PBE0 run on orthorhombic fluorine (space group Fmmm), at 2 GPa finished: calculated bandgap energy = 6.41 eV
DFT-r2SCAN run on tetragonal Ni4PdMnFe2 (space group P4/mmm) finished: calculated bandgap energy = 0.00 eV
DFT-PBEsol run on tetragonal CdK2SiTe4 (space group I-42m), under biaxial strain of +3% in the (110) plane finished: calculated bandgap energy = 0.98 eV
DFT (LDA) run on orthorhombic ordered Ga0.75Al0.25Sb (space group Amm2) (remark: doubtful: the gap is so narrow that the bands may be crossed or inverted) finished: calculated bandgap energy = 0.03 eV
DFT-HSE06 run on In2Al5As4Sb3 (space group R3m), +0.75% uniaxial strain along [0001] finished: calculated bandgap energy = 0.30 eV
HSE12 run on triclinic Al2TeSe2 (space group P1), lattice parameters set to Ga2TeSe2 values finished: calculated bandgap energy = 3.21 eV
DFT-HSE06 run on tetragonal ZnCuAgGeTe4 (space group I-4), +2% biaxial (001) strain at constant perpendicular cell length (remark: doubtful) finished: calculated bandgap energy = 0.27 eV
DFT-HSE06 run on monoclinic Sn4Ge2Se3Te3 (space group P2/m), under biaxial strain of -1% in the (001) plane finished: calculated bandgap energy = 0.00 eV
DFT-HSE06 run on orthorhombic PdPtGe2 (space group Pmn2_1), under biaxial strain of +1.5% in the (001) plane finished: calculated bandgap energy = 0.00 eV
DFT-HSE06 run on tetragonal MgAu4Ca5 (space group P4/mmm), uniaxial strain ∥ [001]: +2.4%, transverse dimensions constant finished: calculated bandgap energy = 0.00 eV
DFT-HSE06 run on monoclinic cesium uranyl tetrachloride (space group C2/m), under biaxial strain of +4.5% in the (010) plane finished: calculated bandgap energy = 4.26 eV
DFT-HSE06 run on SnGeSi6 (space group P1) finished: calculated bandgap energy = 1.05 eV
r²SCAN+D3(BJ) run on monoclinic C14H8S6 (space group P2_1/c), at 3 GPa finished: calculated bandgap energy = 0.86 eV
DFT-HSE06 run on monoclinic Na2SiN2 (space group C2/m) (remark: doubtful) finished: calculated bandgap energy = 1.17 eV
DFT-PBEsol run on monoclinic Cr2Cu2Sr2TeS5 (space group Pm), lattice parameters set to Ba2Cu2Cr2TeS5 values finished: calculated bandgap energy = 0.22 eV
HSE06+D3 run on C6Cl2N2S4 (space group P21/c), -1.2% biaxial strain in the (001) plane finished: calculated bandgap energy = 1.45 eV
DFT-PBEsol run on monoclinic GaCuBeSe3 (space group Cc), under biaxial strain of +0.5% in the (001) plane finished: calculated bandgap energy = 0.87 eV
DFT-PBEsol run on monoclinic In4Y2O9 (space group Cm) finished: calculated bandgap energy = 1.57 eV
PBEsol+SOC run on tetragonal Al4CuCo5 (space group P4/mmm), at 5 GPa finished: calculated bandgap energy = 0.00 eV
HSE06+D3 run on monoclinic indium monoselenide (space group C2/m), uniaxial strain ∥ [100]: +2%, transverse dimensions constant finished: calculated bandgap energy = 1.95 eV [experimental value: unstrained InSe (γ, R3m): band gap = 1.25 eV (single crystal, 298 K, PL peak energy, exfoliated multilayer flake about 20 nm thick, photoluminescence)]
BEEF-vdW run on tetragonal Cu4AgBa2Sb3 (space group P-4m2) finished: calculated bandgap energy = 0.00 eV
HLE16 run on orthorhombic Ti4SrBa5O14 (space group Amm2) finished: calculated bandgap energy = 1.84 eV
DFT-PBEsol run on tetragonal TiCo2Si2 (space group I4/mmm), lattice parameters set to Co2HfSi2 values finished: calculated bandgap energy = 0.00 eV
HSE06+D3 run on monoclinic titanium trisulfide (space group P2_1/m), strained +1.5% in shear between [010] and [001] finished: calculated bandgap energy = 1.05 eV [experimental value: TiS3 (P21/m): optical gap = 1.07 eV (at an unstated temperature, from the photocurrent's spectrum, on interconnected ribbons)]
AM05 run on BaMoS4 (space group I41/a) finished: calculated bandgap energy = 1.10 eV
DFT-HSE06 run on orthorhombic Ni3Sr4As (space group Pmm2) finished: calculated bandgap energy = 0.00 eV
DFT (LDA) run on MgSn5O6 (space group P4mm), at 6 GPa (remark: doubtful: the gap is so narrow that the bands may be crossed or inverted) finished: calculated bandgap energy = 0.06 eV
HISS run on tetragonal triuranium silicide finished: calculated bandgap energy = 0.00 eV [experimental value: band gap = 0 eV (metallic, no gap)]
SG4 run on orthorhombic AuAgK8Br6 (space group Immm) finished: calculated bandgap energy = 2.20 eV
DFT-r2SCAN run on triclinic ZnAgCuBr4 (space group P1), P1-ordered, unlike-pair fraction 50% finished: calculated bandgap energy = 1.66 eV
SCAN+rVV10 run on hexagonal Cu6TaTi2 (space group P6/mmm) finished: calculated bandgap energy = 0.00 eV
DFT-HSE06 run on tetragonal NbNO5 (space group P4/nmm) finished: calculated bandgap energy = 3.79 eV